A sheet of Ta2PdS3Se3 was studied in GGA-PBE, where its a equals 3.333 angstrom, its lattice parameter b equals 18.69 angstrom, its mean nearest-neighbor separation equals 2.461 angstrom, its thickness between the outermost atoms equals 3.774 angstrom, its shortest bond length from Se to its first coordination sphere equals 2.472 angstrom and its longest Se–X distance (X = first-shell neighbor) equals 3.333 angstrom.
Cr3WO12 [Pm, #6] was studied in rev-vdW-DF2, where its a equals 4.045 angstrom, its lattice parameter b equals 3.522 angstrom, its unit-cell edge length c equals 13.48 angstrom, its ρ equals 4.598 g/cc, its mean nearest-neighbor separation equals 1.687 angstrom and its angle β between the conventional lattice vectors a and c equals 90.24 °.
Within GGA-PBEsol, Pb3SSeTe [P3m1, #156] is found to have an a of 4.346 angstrom, a unit-cell edge length c of 10.64 angstrom, a ρ of 8.204 g/cc and a mean nearest-neighbor separation of 3.037 angstrom.
ZnCdSeTe [R3m, #160] was studied in GGA-PBE, where its a equals 4.368 angstrom, its unit-cell edge length c equals 21.36 angstrom, its ρ equals 5.425 g/cc and its mean nearest-neighbor separation equals 2.578 angstrom.
Within GGA-PBE, WHfO4 [P2_1, #4] (ε_biax = -1.5% in the (001) plane) is found to have an a of 5.000 angstrom, a lattice parameter b of 4.966 angstrom, a unit-cell edge length c of 5.442 angstrom, a ρ of 10.73 g/cc, a mean nearest-neighbor separation of 2.068 angstrom and a shortest bond length from Hf to its first coordination sphere of 2.025 angstrom.
Within GGA-PBEsol, VOSe [Cmmm, #65] (uniaxially strained by -2.4% along [100]) is found to have an a of 6.258 angstrom, a lattice parameter b of 8.913 angstrom, a unit-cell edge length c of 2.958 angstrom, a ρ of 5.875 g/cc, a mean nearest-neighbor separation of 2.080 angstrom and a shortest bond length from Se to its first coordination sphere of 2.434 angstrom.
Within DFT-LDA, Si2CO6 [C2] (at 6 GPa) is found to have an a of 7.308 angstrom, a lattice parameter b of 4.677 angstrom, a unit-cell edge length c of 4.969 angstrom, a ρ of 3.211 g/cc, a mean nearest-neighbor separation of 1.472 angstrom and a shortest bond length from C to its first coordination sphere of 1.371 angstrom.
Within GGA-PBEsol, CdCr6Ge [Pm-3, #200] is found to have an a of 4.631 angstrom, a ρ of 8.311 g/cc, a mean nearest-neighbor separation of 2.223 angstrom, a shortest bond length from Cr to its first coordination sphere of 2.101 angstrom and a longest Cr–X distance (X = first-shell neighbor) of 2.101 angstrom.
Ga2NiLa [Cmmm, #65] (external pressure of 6 GPa) was studied in GGA-PBEsol, where its a equals 4.123 angstrom, its lattice parameter b equals 17.18 angstrom, its unit-cell edge length c equals 4.089 angstrom, its ρ equals 7.731 g/cc, its mean nearest-neighbor separation equals 2.560 angstrom and its shortest bond length from La to its first coordination sphere equals 3.132 angstrom.
Within GGA-PBEsol, Zr3Hf [P6_3/mmc, #194] (ε_biax = -1.6% in the (0001) plane) is found to have an a of 6.252 angstrom, a unit-cell edge length c of 5.157 angstrom, a ρ of 8.602 g/cc, a mean nearest-neighbor separation of 3.118 angstrom, a shortest bond length from Zr to its first coordination sphere of 3.116 angstrom and a longest Zr–X distance (X = first-shell neighbor) of 3.151 angstrom.
IGZO (InGaZnO4) [R3m, #160] (uniaxially strained by -1.5% along [11-20]) was studied in GGA-PBEsol, where its a equals 3.321 angstrom, its unit-cell edge length c equals 25.91 angstrom, its ρ equals 6.388 g/cc, its mean nearest-neighbor separation equals 1.982 angstrom, its shortest bond length from Zn to its first coordination sphere equals 1.970 angstrom and its longest Zn–X distance (X = first-shell neighbor) equals 1.992 angstrom. In the lab, InGaZnO4 (R-3m) shows a density of 6.1 g/cm³ (single crystal, epitaxial film, X-ray reflectivity).
ZrTiGe2Si2 [C2] (+2% biaxial strain in the (001) plane) was studied in r2SCAN meta-GGA, where its a equals 5.155 angstrom, its lattice parameter b equals 8.839 angstrom, its unit-cell edge length c equals 5.096 angstrom, its ρ equals 5.636 g/cc, its mean nearest-neighbor separation equals 2.642 angstrom and its shortest bond length from Si to its first coordination sphere equals 2.627 angstrom.
high quartz (silica) (uniaxially strained by +1% along [1-100]) was studied in r2SCAN meta-GGA, where its a equals 5.098 angstrom, its unit-cell edge length c equals 5.515 angstrom, its ρ equals 2.424 g/cc, its mean nearest-neighbor separation equals 1.610 angstrom, its shortest bond length from O to its first coordination sphere equals 1.608 angstrom and its longest O–X distance (X = first-shell neighbor) equals 1.611 angstrom. Experimentally, unstrained SiO2 (β-quartz, P6222) has a density of 2.53 g/cm³. Experimentally, unstrained SiO2 (β-quartz, P6422) has a = 4.99, c = 5.45 Å (high-temperature form).
Sn8AuSb [C222, #21] (ε_biax = +4.5% in the (100) plane) was studied in GGA-PBE, where its a equals 6.341 angstrom, its lattice parameter b equals 13.14 angstrom, its unit-cell edge length c equals 7.084 angstrom, its ρ equals 7.136 g/cc, its mean nearest-neighbor separation equals 2.996 angstrom and its shortest bond length from Sn to its first coordination sphere equals 2.937 angstrom.
SmPd2Ga2 [I4/mmm] (-1% biaxial strain in the (110) plane) was studied in DFT-LDA, where its a equals 4.068 angstrom, its unit-cell edge length c equals 10.71 angstrom, its ρ equals 9.423 g/cc, its mean nearest-neighbor separation equals 2.603 angstrom, its shortest bond length from Pd to its first coordination sphere equals 2.476 angstrom and its longest Pd–X distance (X = first-shell neighbor) equals 2.476 angstrom. Experimentally, unstrained SmPd2Ga2 (I4/mmm) has a = 4.217, c = 10.414 Å (298 K, diffraction).
AlB3N4 [P-6m2, #187] was studied in PBE+D3(BJ), where its a equals 2.705 angstrom, its unit-cell edge length c equals 13.55 angstrom, its ρ equals 2.233 g/cc and its mean nearest-neighbor separation equals 1.562 angstrom.
Within GGA-PBEsol, Ti2LaKO6 [I-42m, #121] (uniaxially strained by +2% along [001]) is found to have an a of 5.434 angstrom, a unit-cell edge length c of 8.008 angstrom, a ρ of 5.192 g/cc, a mean nearest-neighbor separation of 2.085 angstrom, a shortest bond length from O to its first coordination sphere of 1.948 angstrom and a longest O–X distance (X = first-shell neighbor) of 2.002 angstrom.
Within r2SCAN meta-GGA, Ru2LaNaO6 [Imm2, #44] is found to have an a of 5.483 angstrom, a lattice parameter b of 7.707 angstrom, a unit-cell edge length c of 5.540 angstrom, a ρ of 6.525 g/cc and a mean nearest-neighbor separation of 2.056 angstrom.
Within r2SCAN+D3(BJ), Mo3WS6Se2 [Cm, #8] is found to have an a of 25.64 angstrom, a lattice parameter b of 3.201 angstrom, a unit-cell edge length c of 5.541 angstrom, a ρ of 6.135 g/cc, a mean nearest-neighbor separation of 2.420 angstrom and an angle β between the conventional lattice vectors a and c of 102.0 °.
Within GGA-PBEsol, Lu2YF9 [P-3m1, #164] (uniaxially strained by +3% along [11-20]) (remark: doubtful) is found to have an a of 3.877 angstrom, a unit-cell edge length c of 12.84 angstrom, a mean nearest-neighbor separation of 2.195 angstrom, a shortest bond length from Lu to its first coordination sphere of 2.130 angstrom and a longest Lu–X distance (X = first-shell neighbor) of 2.326 angstrom.
Within GGA-PBEsol, tetragonal potassium bifluoride (uniaxially strained by -1.5% along [110]) is found to have an a of 5.588 angstrom, a unit-cell edge length c of 6.770 angstrom, a ρ of 2.454 g/cc, a mean nearest-neighbor separation of 1.541 angstrom, a shortest bond length from H to its first coordination sphere of 1.146 angstrom and a longest H–X distance (X = first-shell neighbor) of 1.148 angstrom. When unstrained KHF2 (tetragonal, I4/mcm) is measured, a = 5.681, c = 6.824 Å and the density is 2.37 g/cm³ (298 K).
MoTiTe4 [P4/mmm] (+0.75% biaxial strain in the (001) plane) was studied in GGA-PBEsol, where its a equals 4.774 angstrom, its unit-cell edge length c equals 6.599 angstrom, its ρ equals 7.224 g/cc, its mean nearest-neighbor separation equals 2.891 angstrom, its shortest bond length from Ti to its first coordination sphere equals 2.918 angstrom and its longest Ti–X distance (X = first-shell neighbor) equals 2.918 angstrom.
Sn5Ge3Si2 [Cm, #8] was studied in GGA-PBE, where its a equals 14.38 angstrom, its lattice parameter b equals 4.347 angstrom, its unit-cell edge length c equals 10.63 angstrom, its ρ equals 4.970 g/cc, its mean nearest-neighbor separation equals 2.594 angstrom and its angle β between the conventional lattice vectors a and c equals 119.3 °.
antimony (Sb) [Pm-3m, #221] (external pressure of 6 GPa) was studied in r2SCAN meta-GGA, where its a equals 3.000 angstrom, its ρ equals 7.489 g/cc, its mean nearest-neighbor separation equals 3.000 angstrom, its shortest bond length from Sb to its first coordination sphere equals 3.000 angstrom and its longest Sb–X distance (X = first-shell neighbor) equals 3.000 angstrom. Experimentally, Sb (Pm-3m) at ambient pressure has a = 3.16 Å (diffraction). Experimentally, Sb (grey, R-3m) at ambient pressure has a density of 6.69 g/cm³.
Pt3CoGe4 [Pm, #6] (ε_biax = +2.25% in the (001) plane) was studied in GGA-PBE, where its a equals 5.736 angstrom, its lattice parameter b equals 3.764 angstrom, its unit-cell edge length c equals 6.018 angstrom, its ρ equals 11.95 g/cc, its mean nearest-neighbor separation equals 2.465 angstrom and its shortest bond length from Ge to its first coordination sphere equals 2.423 angstrom.
SnSi2O6 [C2, #5] (ε_biax = -1.5% in the (001) plane) was studied in GGA-PBEsol, where its a equals 9.062 angstrom, its lattice parameter b equals 4.796 angstrom, its unit-cell edge length c equals 5.721 angstrom, its ρ equals 3.619 g/cc, its mean nearest-neighbor separation equals 1.662 angstrom and its shortest bond length from Si to its first coordination sphere equals 1.623 angstrom.
Ni2PtFe [Pmma, #51] (uniaxially strained by -2.4% along [100]) was studied in GGA-PBEsol, where its a equals 5.109 angstrom, its lattice parameter b equals 3.592 angstrom, its unit-cell edge length c equals 5.162 angstrom, its ρ equals 12.91 g/cc, its mean nearest-neighbor separation equals 2.461 angstrom and its shortest bond length from Fe to its first coordination sphere equals 2.396 angstrom.
Within GGA-PBEsol, Zn2HfBa [P4/mmm, #123] is found to have an a of 3.420 angstrom, a unit-cell edge length c of 7.729 angstrom, a ρ of 8.205 g/cc, a mean nearest-neighbor separation of 2.964 angstrom, a shortest bond length from Hf to its first coordination sphere of 2.812 angstrom and a longest Hf–X distance (X = first-shell neighbor) of 2.812 angstrom.
VAgIn2P7 [P21/m] was studied in GGA-PBE, where its a equals 6.437 angstrom, its lattice parameter b equals 11.80 angstrom, its unit-cell edge length c equals 6.460 angstrom and its angle β between the conventional lattice vectors a and c equals 110.6 °.
RhFe4Pr3B2 [P4/mbm, #127] was studied in GGA-PBE, where its a equals 10.11 angstrom and its unit-cell edge length c equals 3.315 angstrom.
Within GGA-PBE, LiCr2InF8 [I422] (no spin) is found to have an a of 5.037 angstrom, a unit-cell edge length c of 10.26 angstrom, a ρ of 4.818 g/cc and a mean nearest-neighbor separation of 2.161 angstrom.
SnCdCu2O4 [P-3m1, #164] was studied in GGA-PBEsol, where its a equals 3.412 angstrom, its unit-cell edge length c equals 11.49 angstrom, its ρ equals 6.052 g/cc, its mean nearest-neighbor separation equals 1.900 angstrom, its shortest bond length from O to its first coordination sphere equals 1.753 angstrom and its longest O–X distance (X = first-shell neighbor) equals 1.851 angstrom.